ZnTe (F-43m), gap: G0W0, wavelength: 589, thickness: 100 | an independent-particle absorption spectrum (r2SCAN, shifted to G0W0's gap) | calculated height of the onset of absorption above the band gap 0.03 eV | refractive index at 589 nm 2.87 | birefringence at 589 nm 0.000; vs expt.: refractive index 2.93 (cubic, point group -43m, single crystal, at 690 nm)
TbCuAsH (P4/nmm, #129) | r²SCAN | density 8.41 g/cm³ | energy above competing phases 31 meV/atom | states at Fermi level 0.03 per eV per atom
β-Ag₂MoO₄ | HSE06 | volume 14.8 Å³/atom; vs expt.: volume 14.45 Å³/atom (298 K, diffraction)
TmCuO2 (R-3m), temperature: 300, grain: 20, mass of: O, mass: 127.6 | Boltzmann equation in the hybrid HSE06, with O's mass set to 127.6 | mean lattice thermal conductivity in grains of 20 nm at 300 K by the Boltzmann equation in HSE06, with one element's mass changed 4.40 W/(m K)
Rb₂SnAs₂ (rubidium tin arsenide) (Ibam, #72) | r2SCAN+rVV10 | lattice thermal conductivity along a at 300 K by the Boltzmann equation in r2SCAN 0.66 W/(m K) | lattice thermal conductivity along b at 300 K by the Boltzmann equation in r2SCAN 0.58 W/(m K) | lattice thermal conductivity along c at 300 K by the Boltzmann equation in r2SCAN 1.36 W/(m K) | free path beyond which half of the heat is carried at 300 K by the Boltzmann equation in r2SCAN 8.8 nm | mean lattice thermal conductivity with one isotope of each element at 300 K by the Boltzmann equation in r2SCAN 0.87 W/(m K) | share of the heat-carrying phonons' scattering that is by four-phonon collisions at 300 K by the Boltzmann equation in r2SCAN 15.0 %
Sc3ZrO (Cm), compare: mixture | LDA | volume in LDA 17.79 Å³ per atom | formation energy in LDA -1.336 eV per atom | largest moment on an atom in LDA 0.00 μB
xenotime-type ScAsO₄ | r²SCAN | electronic permittivity 3.84 | lowest optical vibration 96 cm⁻¹ | highest vibration at Γ, with the longitudinal shift 951 cm⁻¹ | polar coupling factor 1/ε∞ − 1/ε0 0.1818
defect chalcopyrite Hg₂SnSe₄ | r²SCAN | lattice thermal conductivity in its best direction at 300 K by the Boltzmann equation in r2SCAN 1.02 W/(m K)
B2 NiIn | r2SCAN with the coupling to phonons | Sommerfeld coefficient γ in r2SCAN, with any correction for spin-orbit coupling 2.73 mJ/(mol K²)
CdGa₄Sb₄Se (R3m, #160), (112̄0) surface plane | r²SCAN | ionization energy 4.92 eV
Zr10In3Bi3 (P-62m), (10-10) surface | r2SCAN+rVV10 | surface energy 1.59 J/m2
AgMg₂InSe₄ (silver magnesium indium selenide) (Cm, #8) | perturbation theory (r2SCAN) | electronic permittivity, as AMSET was given it 5.9
sulvanite-type Cu3VTe4 (P-43m) | TASK | calculated excess of the least direct gap over the band gap in TASK 0.28 eV
Pd3Bi2S2 (I213) | r2SCAN+rVV10 | spin polarisation of the current, negative for the minority spin 0.00 % | root-mean-square Fermi velocity 6.72 10⁵ m/s | lowest plasma frequency of any direction 3.45 eV | resistivity times mean free path 28.9 10⁻¹⁶ Ω m² | resistivity times mean free path, along the best axis 28.9 10⁻¹⁶ Ω m² | resistivity times mean free path, along the worst axis 28.9 10⁻¹⁶ Ω m²
P₈Te₃ (R3̄m, #166) | r2SCAN+D4 | volume 20.8 Å³/atom
intermetallic TiMnGa₂ (P4/mmm, #123) | r²SCAN (remark: the magnetic order is undecided) | largest atomic moment 3.48 μB | magnetisation 0.65 T | size of the spin polarisation at Fermi level 29 % | lead of parallel spins over the best other order 2 meV per magnetic atom
Ca₃CrS₅ (calcium chromium sulfide) (P6₃/mcm, #193), (112̄1) surface plane | r²SCAN (remark: perhaps lowered by a distortion) | surface energy 0.65 J/m2
Ho₅Pt₂Te₂ (holmium platinum telluride) (Cmcm, #63) | HSE06 | volume 28.4 Å³/atom
CaMg₆MnO₈ (calcium magnesium manganese oxide) (P4/mmm, #123) | r2SCAN+U | density 3.74 g/cm³ | energy above competing phases 94 meV/atom
YAlC (yttrium aluminum carbide) (Cmcm, #63) | r²SCAN | net magnetic moment 0.00 μB/atom
FeN (F-43m) | r²SCAN | largest atomic moment 3.18 μB | magnetisation 0.00 T | lead of parallel spins over the best other order -261 meV per magnetic atom
intermetallic Fe₅Co₂ (R3̄m, #166) | r2SCAN+rVV10 | largest atomic moment 2.99 μB | magnetisation 2.53 T | size of the spin polarisation at Fermi level 8 % | lead of parallel spins over the best other order 199 meV per magnetic atom
L12 Mn₃Ir (Pm3̄m, #221) | r²SCAN | net magnetic moment 0.93 μB/atom
beta-Li2SO4 (P21/c) | r2SCAN+rVV10 | lattice thermal conductivity along a at 300 K by the Boltzmann equation in r2SCAN 2.92 W/(m K) | lattice thermal conductivity along b at 300 K by the Boltzmann equation in r2SCAN 3.45 W/(m K) | lattice thermal conductivity along c at 300 K by the Boltzmann equation in r2SCAN 2.97 W/(m K) | free path beyond which half of the heat is carried at 300 K by the Boltzmann equation in r2SCAN 25.9 nm | mean lattice thermal conductivity with one isotope of each element at 300 K by the Boltzmann equation in r2SCAN 3.08 W/(m K) | share of the heat-carrying phonons' scattering that is by four-phonon collisions at 300 K by the Boltzmann equation in r2SCAN 36.9 %
AgCu₂AsS₄ (Pmn2₁, #31) | HSE06 | net magnetic moment 0.00 μB/atom
intermetallic Zr₆Tc₅Au (Immm, #71), (001) surface plane | r²SCAN | surface energy 2.16 J/m2
In₅Te₆ (indium telluride) (C2/m, #12) | the Boltzmann equation for a metal (on r2SCAN's electron-phonon coupling, with PBEsol's spin-orbit correction) | mean free path of electrons at 300 K in r2SCAN, with any correction for spin-orbit coupling 8.0 nm | phonon-limited resistivity at 300 K in r2SCAN, with any correction for spin-orbit coupling 38.81 μΩ cm | resistivity at 300 K of a square wire 8 nm wide in r2SCAN, with any correction for spin-orbit coupling 68.5 μΩ cm | Drude lifetime of the electrons at 300 K in r2SCAN, with any correction for spin-orbit coupling 8.5 fs | ratio of the highest to the lowest resistivity by direction in r2SCAN, with any correction for spin-orbit coupling 1.29 | phonon-limited resistivity at 300 K along the best direction in r2SCAN, with any correction for spin-orbit coupling 33.62 μΩ cm
BaLaF5 (C2/c) | a fit to the RPA's screening (on r2SCAN's bands) | inverse range of the screening 1.42 Å⁻¹
monoclinic Ga₂Se₃ | HSE06 with spin-orbit coupling where it matters, over all directions | mean electron effective mass 0.19 m_e
In2Ta3S6 (R32) | r²SCAN | shear modulus 27 GPa | Young's modulus 63 GPa
Hf6N5 (C2/m), (131) surface | r²SCAN | work function 2.61 eV
TaMn3Pd12 (P4/mmm), (001) surface | r²SCAN | surface energy 1.64 J/m2